Computed values

Formula & Symmetry & System & Method & Remark & Volume per atom [Å³ per atom] & observed \\
\hline
ε-InSe & P-6m2 & +1.6% uniaxial strain along [0001] & PET-OMAD-S+D3(BJ) (machine-learned potential) & - & 27.6 & - \\
CaIn$_{2}$P$_{2}$ & R$\bar{3}$m, #166 & - & PET-OMat-S (machine-learned potential) & - & 25.3 & CaIn2P2 (P63/mmc): volume 24.39 Å³/atom (90 K, diffraction) \\
NaMnSe$_{2}$ & I$\bar{4}$m2, #119 & - & HSE06 & doubtful: it relaxed to a cell whose proportions differ from the given one's by over 8% & 24.3 & - \\
B2AsP & Pmc21 & - & GFN1-xTB (tight binding) & - & 12.5 & - \\
ZrTa$_{2}$C & Cmmm, #65 & under biaxial strain of +1% in the (001) plane & HISS & - & 16.4 & - \\
P$_{2}$O$_{2}$Se & I4/mmm, #139 & - & HSE06 & - & 12.2 & - \\
Cu3ScIn2O6 & C2/m & - & LDA & - & 12.9 & - \\
HfTi4Mn & C2/m & -2.4% biaxial strain in the (001) plane & MACE-MPA-0 (machine-learned potential) & - & 16.2 & - \\